Within DFT-LDA, tetragonal rutile SnO2 (ε_biax = +1.5% in the (001) plane) is found to have a mean atomic volume of 12.0 Å³ per atom. In the lab, unstrained SnO2 (P42/mnm) shows a volume of 11.91 Å³/atom (diffraction).